BLYP gives a MgSi(010) slab (space group P-1) (11.5 Å thick layer) a density of states within about 0.2 eV of the Fermi energy of 0.247 states/eV per atom.
r2SCAN predicts that a neutral Te-site vacancy (V_Te) (3-fold site) in CsGdCdTe₃ (space group Cmcm) (supercell of 36 atoms) has a total magnetic moment per cell of 42 μ_B and a highest spin magnetic moment among all atomic sites of 7.022 μ_B.
LDA predicts that Sb₂S₃ (space group Pnma) has an average volume per atom of 23.0 Å³ per atom. Experimentally, it has a volume of 24.25 Å³/atom (diffraction).
LDA predicts that a Li₄Mg(100) slab (space group C2/m) (6.8 Å thick layer) has an electron work function of 2.83 eV.